Within r2SCAN+SOC, Hg substituting for In in Ta7In (Cmmm) (25% Hg) is found to have a D(E) averaged from about 0.4 eV below to about 0.4 eV above E$_F$ of 0.819 states/eV per atom.
Sr2CdPAs (Cmc21) was studied in DFT-PBEsol (remark: without LO-TO splitting), where its highest phonon wavenumber at q = 0 (without LO–TO splitting) equals 259 1/cm.
An oxygen dopant on a nitrogen site ($\mathrm{O_{N}}$) (next to 1 Hf and 5 Zr) in tetragonal ordered Hf$_{0.6}$Zr$_{0.4}$N (I4/mmm) (on 1 of 25 sublattice sites) was studied in DFT-r2SCAN, where its unit cell dimension a equals 3.217 Å, its length of lattice vector c equals 22.77 Å, its average distance from the impurity site to the 6 nearest atoms equals 2.342 Å and its volume change per atom equals 0.032 %.
The (100) facet of tetragonal EuRh$_2$Ge$_2$ (europium rhodium germanide) (I4/mmm) (6.2 Å slab) was studied in DFT-r2SCAN, where its D(E) averaged from about 0.2 eV below to about 0.2 eV above E$_F$ equals 0.938 states/eV per atom, its spin polarization P close to the Fermi level equals 43.46 % and its maximum local spin moment equals 6.929 μ_B.
CaLaAl2Si2 (C2/m) was studied in SevenNet-0 (machine-learned potential), where its bulk modulus B$_0$ equals 52 GPa.
The neutral vanadium vacancy ($\mathrm{Vac_{V}}$) (15-fold site) in orthorhombic V$_3$C (vanadium carbide) (Pmmn) (supercell of 32 atoms, under carbon-rich conditions) was studied in DFT-HSE06 (remark: doubtful: it includes the strain energy of another functional's geometry), where its E$_f$ equals 3.5 eV.
The (110) facet of monoclinic intermetallic SrPt$_2$In$_2$ (C2/m) (12.1 Å slab) was studied in WC (remark: doubtful: it includes the strain energy of another functional's geometry), where its surface energy per unit area equals 1.1 J m⁻².
Within DFT-PBEsol, tetragonal La$_2$CoCuC (lanthanum cobalt copper carbide) (P4/mmm) is found to have a unit cell dimension a of 5.229 Å and a length of lattice vector c of 3.586 Å.
Within DFT-r2SCAN, the (010) surface of IrN2 (P21/c) (4.9 Å film) is found to have a surface energy per unit area of 0.9 J m⁻².
Within DFT-HSE06, an antimony dopant on a sulfur site ($\mathrm{Sb_{S}}$) (3-fold site) in monoclinic K$_2$SrZn$_2$S$_4$ (potassium strontium zinc sulfide) (C2/m) (on 1 of 24 sublattice sites) is found to have a calculated largest energy gap near the Fermi level of 1.649 eV, a calculated energy gap between occupied and unoccupied states of 1.064 eV, a total spin magnetic moment of the cell of 1 μ_B and a maximum local spin moment of 0.348 μ_B.
Within DFT-HSE06, a gold dopant on a copper site ($\mathrm{Au_{Cu}}$) in orthorhombic La$_2$Cu$_2$O$_5$ (lanthanum copper oxide) (Pbam) (on 1 of 8 sublattice sites) is found to have a D(E) averaged from about 0.4 eV below to about 0.4 eV above E$_F$ of 0.179 states/eV per atom.
Sr3GeO5 (P-43m) was studied in DFT-PBEsol, where its calculated largest energy gap near the Fermi level equals 2.342 eV and its calculated energy gap between occupied and unoccupied states equals 2.342 eV.
The (11$\bar{2}$0) facet of trigonal intermetallic NiPtBi$_2$ (P$\bar{3}$m1) (6.4 Å slab) was studied in DFT-PBEsol, where its surface energy per unit area equals 0.9 J m⁻².
Within MACE-MPA-0 (machine-learned potential), a neutral germanium-on-silver antisite defect ($\mathrm{Ge_{Ag}}$) (10-fold site) in trigonal Ag$_5$Ge$_2$O$_6$ (P$\bar{3}$1m) (39-atom cell, chemical potentials of the pure elements) is found to have an E$_f$ of -0.8 eV.
As substituting for S (site 2 of 4) in HfTiS2Se2 (P3m1) (1 in 12) was studied in DFT-r2SCAN, where its calculated energy gap between occupied and unoccupied states equals 0.000 eV.
monoclinic Al$_4$InP$_2$Sb$_3$ (Cm) was studied in optB88-vdW (remark: doubtful), where its average electron effective mass equals 0.34 mₑ.
Within DFT-PBEsol, the (110) surface of Fr2NbBr6 (Fm-3m) (15.2 Å film) is found to have a work function Φ of 4.2 eV.
Within r2SCAN+D3(BJ)-ATM, As substituting for O (site 2 of 4) in SrTa2O6 (Pnma) (1 in 24) is found to have a total spin magnetic moment of the cell of 1 μ_B and a maximum local spin moment of 0.401 μ_B.
V substituting for Cd in wurtzite CdSe (P63mc) (1 in 18) was studied in DFT-r2SCAN (remark: doubtful: the k-mesh, or the interpolation on it, may be too coarse), where its substitutional energy equals 0.6 eV.
Within DFT-r2SCAN, the neutral lithium vacancy ($\mathrm{Vac_{Li}}$) in tetragonal Li$_2$VF$_6$ (lithium vanadium fluoride) (P4$_2$/mnm) (36-atom cell, chemical potentials of the pure elements) is found to have an E$_f$ of 4.9 eV.
Hf substituting for Nb (next to 1 C and 4 N) in AlNbCN (P3m1) (1 in 12) was studied in DFT-PBEsol, where its substitutional energy equals -0.8 eV.
Within SG4, monoclinic intermetallic Y$_2$Rh$_2$Zn (C2/c) is found to have a D(E) averaged from about 0.2 eV below to about 0.2 eV above E$_F$ of 0.530 states/eV per atom.
orthorhombic TiMg$_2$SiN$_4$ (Pmn2$_1$) was studied in DFT-HSE06, where its enthalpy of formation equals -1.3 eV atom⁻¹.
Within SevenNet-l3i5 (machine-learned potential), a niobium dopant on a tantalum site ($\mathrm{Nb_{Ta}}$) in cubic intermetallic Ta$_3$Al (Pm$\bar{3}$n) (on 1 of 24 sublattice sites) is found to have a substitutional energy of -0.1 eV.
Within MACE-MPA-0 (machine-learned potential), the (110) facet of monoclinic barium metatantalate (C2/m) (14.3 Å slab) is found to have a surface energy per unit area of 0.5 J m⁻².
The (100) facet of tetragonal intermetallic Ta$_6$VFe (I4/mmm) (4.5 Å slab) was studied in PET-OMat-S (machine-learned potential), where its surface energy per unit area equals 2.3 J m⁻².
monoclinic MnMg$_{11}$B$_4$N$_{12}$ (Cm) (small pair separation) was studied in revPBE0 (remark: doubtful: it includes the strain energy of another functional's geometry), where its E(pair) − E(isolated defects) equals -0.092 eV.
Within DFT (LDA), monoclinic PbMn$_2$I$_6$ (lead manganese iodide) (C2/m) is found to have a maximum local spin moment of 4.751 μ_B.
A molybdenum dopant on a titanium site ($\mathrm{Mo_{Ti}}$) (3-fold site) in rhombohedral Hf$_4$Ti$_4$C$_5$ (hafnium titanium carbide) (R3m) (dopant: Mo, 25%) was studied in DFT-PBEsol, where its D(E) averaged from about 0.4 eV below to about 0.4 eV above E$_F$ equals 0.364 states/eV per atom.
In the lab, MnNi3 (Pm-3m) shows a volume of 11.60 Å³/atom (diffraction). Within DFT-PBEsol, MnNi3 (I4/mmm) (remark: not the ground state) is found to have a volume per atom of 11 Å³/atom.
A phosphorus dopant on a sulfur site ($\mathrm{P_{S}}$) in monoclinic Pb$_6$S$_2$Se$_3$Te (C2/m) (dopant: P, 25%) was studied in DFT-r2SCAN, where its unit cell dimension a equals 18.98 Å, its lattice parameter b equals 4.346 Å, its length of lattice vector c equals 8.723 Å, its average distance from the impurity site to the 6 nearest atoms equals 2.935 Å and its volume change per atom equals -0.868 %.
orthorhombic CdSn$_2$TeS$_2$ (Cmcm) was studied in optB86b-vdW (remark: doubtful: it includes the strain energy of another functional's geometry), where its enthalpy of formation equals -0.4 eV atom⁻¹.